DFT results

Q: What does PBEsol give for monoclinic PbSi₃C₃Sn (space group Pm) (+1% biaxial strain in the (001) plane) (remark: without LO-TO splitting)?
A: The highest zone-center phonon is 830 cm⁻¹.

Task: estimate the r2SCAN+D3(BJ) result for monoclinic elemental phosphorus (space group P2/m) (-0.5% uniaxial strain along [010]) (remark: without LO-TO splitting).
Answer: highest zone-center phonon 480 cm⁻¹
When unstrained P (orthorhombic A17 black phosphorus, Cmce) is measured, the highest zone-centre phonon is 467 cm⁻¹ (Raman).

Q: What does HSE06+D3(BJ) give for HgB2C8N8 (space group P-3m1) (remark: without LO-TO splitting)?
A: The highest zone-center phonon is 2392 cm⁻¹.

Q: What does PET-MAD-S 1.6+D3(BJ) (machine-learned potential) give for MgBr2 (space group R-3m) (remark: without LO-TO splitting)?
A: The highest zone-center phonon is 312 cm⁻¹.